DFT results

crystal  space group  case  functional  remark  calculated band gap [eV]  lab value
orthorhombic Cr4Cu2CN  Pmm2  -  MS1  doubtful  0.00  -
orthorhombic Ag2CdSiSe2Te2  Fmm2  under biaxial strain of +2% in the (001) plane, other dimensions fixed  DFT-HSE06  -  0.83  -
MgHgSi2As4  C2  -  DFT-PBEsol  -  0.69  -
YOBr  P4/nmm  on the lattice of SbOBr  B1WC  -  5.79  -
CuAl4MnSe8  R3m  -  DFT-HSE06  -  0.00  -
tetragonal YSc4Ir5  P4/mmm  -  LAK  -  0.00  -
tetragonal HfCrAu6  P4/mmm  -  DFT-r2SCAN  not the ground state  0.00  -
trigonal W5TiN6  P3m1  -  DFT-PBEsol  -  0.00  -
orthorhombic InGe2Te3  Immm  -  DFT-r2SCAN  -  0.00  -
orthorhombic CrIrTe  Cmcm  -  rVV10  -  0.00  -
triclinic C24H18NPS  P-1  under 2 GPa  RS-DDH  -  4.56  -
triclinic Sb4As2SeS2  P-1  P-1 ordering  DFT-HSE06  -  0.00  -
triclinic Hf2ZrSnS8  P1  P1 ordering  HSE06+D3(BJ)  -  1.47  -
monoclinic Rb2LaYO4  P2/m  -  WC  -  3.14  -
tetragonal La2CoPtC  P4/mmm  using the La2CoAuC cell parameters  DFT-HSE06  -  0.00  -
orthorhombic Zr5C4O  Immm  -  DFT-HSE06  -  0.00  -
tetragonal Fe5GaSi2  I4/mmm  -  PBEsol+SOC  -  0.00  -
tetragonal NaLaTi2O6  P4/mmm  +0.8% [110] uniaxial strain  DFT-PBEsol  -  1.96  -
trigonal CaCu2Se2  P-3m1  -  r²SCAN+D3(BJ)  -  1.15  -
LaF3  P63/mmc  -  revM06  -  11.96  LaF3 (P-3c1): optical gap = 10.1 eV (295 K, synchrotron VUV absorption edge)
tetragonal La3Ni2S6  I4/mmm  under biaxial strain of +2.4% in the (001) plane, other dimensions fixed  r²SCAN+rVV10+SOC  -  0.00  -
MgFe2O4  Fd-3m  -  DFT-HSE06  not the ground state; doubtful  2.37  -
4H-SnS2  -  -  HSE06+D3  -  2.31  band gap = 2.22 eV (4-layer polytype, optical absorption)
LaGaOSe2  P4/nmm  -  WC  -  0.90  -
monoclinic Al8PAs3Sb4  C2  uniaxial [010] strain of +1.5%, laterally clamped  HSE06@PBE  -  1.83  -
Ni4In3Sn3  P2/c  -  DFT-r2SCAN  -  0.00  -
hexagonal TiS  P-6m2  +1.6% equibiaxial strain in (11-20)  DFT (LDA)  -  0.00  -
tetragonal TaRu  -  -1% equibiaxial strain in (100)  DFT-HSE06  -  0.00  -
CTe2  R-3c  -  HSE06+D3(BJ)  -  1.51  -
monoclinic MnAuSe4  P2/m  up-up-down magnetic order  DFT-PBEsol  -  0.00  -
InB3N2P2  Pmm2  +1.5% biaxial strain in the (010) plane  HSEsol  -  0.58  -
tetragonal Mg4AlSe5  I4/mmm  -  DFT-HSE06  -  0.00  -